Formula; Space group; experiment; Theory; Remark; Volume per atom [Å³ per atom]
In2Ga2AlSb5; I-4m2, tetragonal; -; r²SCAN; -; 31.4
rock-salt ZrN; Fm-3m; volume = 11.99 Å³/atom (diffraction); r²SCAN; -; 12.1
PtCoNi6; Pmm2; -; r²SCAN; -; 11.2
ZrTi3Pd12; P-3m1, trigonal; -; r2SCAN+SOC; -; 15.1
LiAlSiGeO6; P2, monoclinic; -; rigid-ion Morse (force field); -; 13.9
RhCoCu2Al6; P3m1, trigonal; -; PET-OMat-S (machine-learned potential); -; 14.8
Co4Ag4Cu3Ru; Cm, monoclinic; -; MACE-MPA-0 (machine-learned potential); -; 14.1
Ni6TiSi2Ge2; Amm2, orthorhombic; -; HSE06; -; 12.1
La2CoNiO6; R-3, rhombohedral; -; MACE-MPA-0 (machine-learned potential); -; 11.9
La6In2Al; P-62m, hexagonal; -; r2SCAN+SOC; -; 33.4
In4BiSb3; P-43m, cubic; -; MACE-MPA-0 (machine-learned potential); -; 36.9
MgCu3O4; Pm-3m, cubic; -; r2SCAN-L; -; 9.3
Ca3Hf2SnN6; C2/m, monoclinic; -; SevenNet-0 (machine-learned potential); -; 13.3
InGa2As2Sb; I-4m2, tetragonal; -; r²SCAN; -; 26.6
Ta4AgAu; P1, triclinic; -; GGA-PBEsol; doubtful: it relaxed to a cell whose proportions differ from the given one's by over 8%; 17.4
SnGe3; R-3, rhombohedral; -; PET-OMat-S (machine-learned potential); -; 24.5